First-principles data

Formula  Symmetry  System  Method  Remark  Result  measured
CrMnP₂  No. 164  -  AM05  doubtful: it includes the strain energy of another functional's geometry  ΔH_f -0.6 eV atom⁻¹  -
SiO₂ (silica)  No. 227  +0.5% biaxial strain in the (111) plane  non-SCC DFTB (tight binding)  -  volume per atom 16 Å³/atom  unstrained SiO2 (Fd-3m): volume 15.04 Å³/atom (diffraction)
In₃Al₃N₅P  No. 156  +2.4% biaxial strain in the (0001) plane, other dimensions held  DFT (r2SCAN)  -  mean NN distance 2.029 angstrom; minimum first-shell distance around P 2.433 angstrom; distance from phosphorus to the furthest atom in its first coordination sphere 2.597 angstrom  -
GaAl3N4  C2/m  +2% biaxial strain in the (001) plane  HSE06@PBE  -  calculated E_g (direct) 3.687 eV  Al0.75Ga0.25N (alloy, wurtzite, P63mc): band gap 5.25 eV (film, 300 K, deep-UV photoluminescence)
MnFePt6  P4/mmm  -  DFT-PBE  -  crystal density 17.69 g/cc; mean NN distance 2.756 angstrom; lattice parameter a 5.535 angstrom; unit-cell parameter c 3.927 angstrom; mean Pt-site bond distance (CN = 12) 2.770 angstrom  -
ZnSe (zinc selenide)  -  -  DFT (LDA)  doubtful: it includes the strain energy of another functional's geometry  E − E_WZ -5.53 meV/atom  -
Co₂PtNi  No. 65  -  DFT-PBEsol  -  distance from nickel to the furthest atom in its first coordination sphere 2.581 angstrom  -
Cs₂LiBiBr₆  No. 225  -0.5% uniaxial strain along [111]  PBE+D3  -  strain energy 0.089 meV/atom; σ (uniaxial, tension positive) -0.162 GPa  -
BaSrRuO₄  No. 107  -3% biaxial strain in the (001) plane  LAK  -  density of states within about 0.2 eV of the Fermi energy 0.424 states/eV per atom  -
SrPb3  Pm-3m  +3% biaxial strain in the (111) plane  DFT (LDA)  -  density of states within about 0.2 eV of the Fermi energy 0.321 states/eV per atom; strain energy 12.95 meV/atom; avg. in-plane stress (+ = tension) 2.232 GPa  -
RuCo4Si10  Immm  +1.5% biaxial strain in the (001) plane  DFT-PBE  -  volume per atom 13 Å³/atom  -
ordered Hf₀.₅Zr₀.₅O₂  No. 115  -0.8% uniaxial strain along [110]  DFT (r2SCAN)  -  electron effective mass 0.93 m_0  -
anti-La2O3-type Mg₃Sb₂  -  -0.5% biaxial strain in the (11-20) plane  DFT (r2SCAN)  -  lattice parameter a 4.554 angstrom; unit-cell parameter c 7.208 angstrom; crystal density 4.040 g/cc; mean NN distance 2.872 angstrom; minimum first-shell distance around Sb 2.816 angstrom; distance from antimony to the furthest atom in its first coordination sphere 3.112 angstrom  Mg3Sb2 (trigonal A-type rare earth oxide structure, P-3m1): a = 4.56, c = 7.229 Å (powder XRD); unstrained Mg3Sb2 (hexagonal, P-3m1): density 3.99 g/cm³ (298 K)
ordered GaP₀.₆₂₅As₀.₃₇₅  No. 6  +0.5% biaxial strain in the (100) plane  DFT-PBE  -  strain energy 0.537 meV/atom; avg. in-plane stress (+ = tension) 0.778 GPa  -
LaPt2Si  R-3m  +2% uniaxial strain along [11-20]  DFT-PBE  -  volume per atom 21 Å³/atom  -
ordered Al₀.₅Ga₀.₅As  No. 216  -  GFN1-xTB (tight binding)  -  ΔE relative to the P-4m2 configuration 5.020 meV/atom  -